1. cubic Ba16Zr12Ti3GeO48 (space group Fm-3m): r2SCANh net magnetization 0.00 Bohr magnetons per atom
2. tetragonal ScNiC2(110) surface (space group P4/nmm), NSP calculation: r²SCAN vacuum work function 3.63 eV
3. monoclinic Pd3Sn4(001) surface (space group C2/m): the study of adsorption in HSE06 (starting from r2SCAN's structures) DFT-HSE06 adsorption energy of atomic hydrogen 0.07 eV, CO adsorption energy (HSE06) -0.759 eV, HSE06 adsorption energy difference E_ads(H) − E_ads(CO) 0.83 eV
4. CoIn7Ga8Al16O48 (space group C2): r2SCANh V/N 11.4 Å^3/atom
5. Sc2GaC (space group P63/mmc): r²SCAN formation energy from the elements -0.62 eV atom⁻¹
6. monoclinic InSbTe3(001) surface (space group P21/m): RPBE RPBE adsorption energy of H 0.99 eV
7. monoclinic Ti2V2C3 (space group C2/m): r²SCAN modulus of elasticity in shear 157 GPa, E-modulus 378 GPa
8. trigonal antimony(III) selenide (space group P-3m1): r2SCAN+rVV10 layer exfoliation energy 19.7 meV Å⁻², E_exf (no vdW term) 4.07 meV Å⁻²
9. monoclinic Sr8Ga8O19 (space group Cm): G0W0@r2SCAN, before the exciton calculated G0W0 band gap without excitonic effects 3.95 eV
10. ErAuPb (space group F-43m): r²SCAN ρ 12.41 g cm⁻³, decomposition energy (negative if stable) -72 meV per atom, electronic density of states at the Fermi level N(EF) 0.04 per eV per atom
11. rhombohedral ZnGa4P4S (space group R3m): r²SCAN V/N 20.2 Å^3/atom
12. Mg15OsSi16O48 (space group Cm): r²SCAN ρ 4.47 g cm⁻³, decomposition energy (negative if stable) 299 meV per atom, energy of cohesion 5.77 eV atom⁻¹
13. tetragonal CuGaSnSe4 (space group I-4): r2SCAN+rVV10 net magnetization 0.00 Bohr magnetons per atom
14. PdIn31Te16Se32 (space group P1): r2SCAN+rVV10 (remark: the magnetic order is undecided) maximum atomic magnetic moment μ_max 0.37 μB, Js 0.00 T, energy by which FM order is favored over the best competing order -1 meV per magnetic atom
15. monoclinic La3IrPt(201) surface (space group C2/m): r²SCAN vacuum work function 2.50 eV
16. hexagonal WOs3 (space group P63/mmc): r²SCAN ρ 21.68 g cm⁻³, decomposition energy (negative if stable) -4 meV per atom, energy of cohesion 8.13 eV atom⁻¹, electronic density of states at the Fermi level N(EF) 0.79 per eV per atom
17. cubic ordered Hg0.25Zn0.75Te (space group P-43m): r2SCAN+rVV10 net magnetization 0.00 Bohr magnetons per atom
18. tetragonal InAsS4 (space group I-4), Cr_{As} defect: r2SCAN+rVV10, against HSE06's band edges donor ionization energy 2.25 eV, acceptor ionisation energy (EA − EV) 1.55 eV, depth of the deepest CTL from the closest band edge 1.39 eV
19. half-Heusler ZrNiPb(100) surface, NSP calculation: r2SCAN+rVV10 E_surf 1.99 J/m²
20. TmIr (space group Pm-3m): r²SCAN V/N 18.8 Å^3/atom [measured: volume = 18.85 Å³/atom (diffraction)]
21. inverse spinel copper cobaltite (space group Imma): r²SCAN incompressibility 210 GPa
22. orthorhombic Li2Sn (space group Cmcm): r²SCAN crystal elongation from the Wulff construction 1.22
23. orthorhombic MoFeB (space group Pnma): r²SCAN formation energy from the elements -0.33 eV atom⁻¹
24. rhombohedral RbIn (space group R-3m): r²SCAN ρ 2.97 g cm⁻³, decomposition energy (negative if stable) 40 meV per atom, energy of cohesion 1.76 eV atom⁻¹, electronic density of states at the Fermi level N(EF) 0.58 per eV per atom